DFT results

## Zn2CuGaSe4 (Amm2)
DFT (r2SCAN) results
volume: 22.5 Å³/atom

## Ti3Co7 (C2/m), at 10 GPa
SevenNet-0 (machine-learned potential) results
volume: 11.3 Å³/atom

## In5AlP4As2 (P3m1), (11-20) plane strained biaxially by +3%
hybrid DFT (HSE06) results
volume: 26.7 Å³/atom

## Cs2InCl5 (P4/mmm), +0.5% [100] uniaxial strain
PET-OMat-S (machine-learned potential) results
volume: 38.3 Å³/atom

## C6H12Se2 (P-1), under 0.5 GPa pressure
PET-MAD-S 1.6+D3(BJ) (machine-learned potential) results
volume: 9.9 Å³/atom

## Rb2LiAlH6 (Fm-3m)
DFT (r2SCAN) results
volume: 13.1 Å³/atom

## WMoO5 (Amm2), under 2 GPa pressure
DFT (PBEsol) results
volume: 13.0 Å³/atom

## Pb3Te2Br2 (C2/m)
DFT (PBEsol) results
volume: 36.3 Å³/atom

## ScPb2VO6 (P4/mmm)
DFT (PBEsol) results
volume: 12.4 Å³/atom

## scheelite-type NaO4I (I41/a), +1% biaxial strain in the (001) plane
PET-OMAD-S (machine-learned potential) results
volume: 14.6 Å³/atom
lab value: unstrained NaO4I (I41/a): volume = 14.18 Å³/atom (diffraction)

## Mg3Pd4Ga2 (P-3m1), (0001) plane strained biaxially by -2.4%
hybrid DFT (HSE06) results
volume: 15.1 Å³/atom

## PbBeZn2S4 (P3m1)
hybrid DFT (HSE06) results
volume: 21.2 Å³/atom

## MgB4 (magnesium tetraboride) (Pnma), (100) plane strained biaxially by +2.4%
hybrid DFT (HSE06) results
volume: 9.1 Å³/atom
lab value: unstrained MgB4 (Pnma): volume = 9.04 Å³/atom (diffraction)

## In3Al2Sb3As2 (Cm)
hybrid DFT (HSE06) results
volume: 29.7 Å³/atom

## SrCd4Ge3 (P4/mmm)
DFT (PBEsol) results
volume: 23.0 Å³/atom

## TaCu5 (C2/m)
PET-OMat-S (machine-learned potential) results
volume: 13.0 Å³/atom

## La2Y2PtCu3 (Pmm2), ordered, space group Pmm2, 50% unlike pairs
DFT (r2SCAN) results
volume: 23.5 Å³/atom

## Bi8Te3 (R-3m), -2% uniaxial strain along [0001]
SCAN+rVV10 results
volume: 33.8 Å³/atom

## Mn3Co4Al (Cmmm), ordered, space group Cmmm, 42% unlike pairs
DFT (r2SCAN) results
volume: 11.4 Å³/atom

## C8H7BrO2 (P-1)
r²SCAN+D3(BJ) results
volume: 10.4 Å³/atom
lab value: volume = 10.70 Å³/atom (173 K, diffraction)

## Hf3ZrO8 (P-4m2)
SevenNet-l3i5 (machine-learned potential) results
volume: 11.4 Å³/atom

## BaSrRu2O6 (Imm2), -0.75% uniaxial strain along [001]
DFT (r2SCAN) results
volume: 12.6 Å³/atom

## HfTaTeSSe2 (Pm), +2.4% biaxial strain in the (001) plane
r²SCAN+rVV10 results
volume: 24.9 Å³/atom

## Co6Al5Si (Cmmm)
hybrid DFT (HSE06) results
remark: doubtful
volume: 11.2 Å³/atom